Calculated properties

| Compound | System | Method | Mean phonon thermal conductivity at 300 K from Boltzmann transport with the HSE06 hybrid functional [W/m-K] | Smallest principal value of the HSE06 BTE lattice thermal conductivity tensor at 300 K [W/m-K] | κ_L,max/κ_L,min at 300 K (HSE06, BTE) | Mean relative phonon linewidth at 300 K (BTE, HSE06) [%] | Fractional contribution of the wave-like channel to κ_ph at T = 300 K (BTE, HSE06 force constants) [%] | experimental value |
|---|---|---|---|---|---|---|---|---|
| orthorhombic antiperovskite Ba3GeO | temperature: 300 | Boltzmann equation in the hybrid HSE06 | 1.08 | 1.03 | 1.09 | 5.72 | 23.59 | thermal conductivity 0.77 W/(m K) (polycrystal, 80.4% dense, 300 K, less the electrons' part, laser flash) |